GaAl2PAs2 (P3m1), (11-20) surface, 4.0 Å film by DFT (PBE) -> VBM depth below vacuum 5.59 eV
orthorhombic lithium aluminum tantalum oxide Li4AlTaO6 (Amm2), (0 1 0) slab, 5.2 Å slab by DFT (PBEsol) -> VBM depth below vacuum 5.14 eV
anatase-type zirconium oxide, (1 1 0) slab, 8.5 Å slab by r2SCAN meta-GGA -> VBM depth below vacuum 6.59 eV
Ga2Al3Sb5 (Imm2), (100) surface, 4.4 Å film by SCAN -> VBM depth below vacuum 5.19 eV
Mg3P2 (Pn-3m), (111) surface, 13.8 Å film by PW91 -> VBM depth below vacuum 4.17 eV
monoclinic zinc tungsten oxide, (0 1 0) slab, 11.4 Å slab by HSE06@PBE -> VBM depth below vacuum 8.50 eV
CdHfO3 (R3c), (11-20) surface, 5.5 Å film by r2SCAN meta-GGA -> VBM depth below vacuum 6.17 eV
trigonal Hg3S2Te (P3m1), (11-20) slab, 6.4 Å slab by DFT-LDA -> VBM depth below vacuum 5.44 eV
In2O3 (C2/c), (001) surface, 10.6 Å film by HSE06@PBE -> VBM depth below vacuum 7.57 eV [measured: In2O3 (Ia-3): ionisation energy = 8.15 eV]
rhombohedral SnSb2Te4 (R-3m), ultrathin sheet, 1L by DFT-LDA -> VBM depth below vacuum 5.12 eV
α-tin(II) selenide, ultrathin sheet, layer count 3 by rev-vdW-DF2 -> VBM depth below vacuum 4.56 eV [measured: SnSe (orthorhombic (GeS-type, Pnma)): ionisation energy = 4.92 eV ((100) face, XPS secondary cut-off)]
orthorhombic tungsten molybdenum telluride WMoTe4 (Pmmn), ultrathin sheet, 1L by rev-vdW-DF2 -> VBM depth below vacuum 5.00 eV
HfO2 (P42/nmc), (100) surface, 8.9 Å film by r2SCAN meta-GGA -> VBM depth below vacuum 5.29 eV
cinnabar-type mercuric telluride, (10-10) slab, 6.9 Å slab by DFT (PBE) -> VBM depth below vacuum 4.82 eV [measured: HgTe (F-43m): ionisation energy = 5.5 eV (photoelectric threshold)]
2H-tungsten telluride, ultrathin sheet, 1L by PBE+rVV10L -> VBM depth below vacuum 4.74 eV
β-zirconium chloronitride, ultrathin sheet, layer count 2 by rev-vdW-DF2 -> VBM depth below vacuum 6.79 eV